First-principles data

- MgSnVO3F3 (Pmn2_1, #31): HSE06 calculated least direct gap 2.88 eV
- NaBiS2 (sodium bismuth disulfide) (R-3m, #166): HSE06 calculated least direct gap 2.25 eV, calculated band gap with spin-orbit coupling 1.49 eV [experimental value: NaBiS2 (alloy, Fm-3m): band gap = 1.4 eV (nanostructure, optical absorption)]
- MgNiO3 (R-3): HSE06 calculated least direct gap 3.20 eV
- YIrSe2S (Pnma, #62): HSE06+D3 calculated least direct gap 1.77 eV, density 8.26 g/cm³
- hexagonal perovskite barium nickel trioxide: HSE06 calculated least direct gap 3.25 eV
- MgSiO3 (Pbca): HSE06 calculated least direct gap 6.77 eV [experimental value: band gap = 8.8 eV (enstatite, 300 K, normal-incidence specular reflectance)]
- LuBeAsTe (P3m1, #156): HSE06 calculated least direct gap 1.72 eV
- BaPdP2O7 (Pnma, #62): HSE06 calculated least direct gap 3.28 eV, calculated band gap with spin-orbit coupling 3.23 eV
- BeAs2 (C2/c, #15): HSE06 calculated least direct gap 1.01 eV, calculated band gap with spin-orbit coupling 0.92 eV
- Lu6TeO12 (R-3, #148): HSE06 calculated least direct gap 4.79 eV, calculated band gap with spin-orbit coupling 4.67 eV, density 9.26 g/cm³, energy above competing phases -28 meV/atom
- trirutile Ta2VO6: HSEsol calculated least direct gap 1.47 eV, density 8.30 g/cm³, energy above competing phases -41 meV/atom
- MgAl2GeAs4 (I-4): r2SCANh calculated least direct gap 1.54 eV, calculated band gap with spin-orbit coupling 1.31 eV, density 3.97 g/cm³, energy above competing phases 32 meV/atom
- OsGa2 (Fddd): HSEsol calculated least direct gap 1.60 eV, density 13.24 g/cm³
- Pb4CuSe4Br (P3m1, #156): HSE06 calculated least direct gap 1.15 eV, density 7.52 g/cm³, energy above competing phases 23 meV/atom
- Dy3GaO6 (Cmc2_1, #36): HSE06 (remark: 4f levels left out) calculated least direct gap 5.47 eV, calculated band gap with spin-orbit coupling 5.32 eV
- Mg4FeO5 (I4/m, #87): r2SCAN+U calculated least direct gap 3.33 eV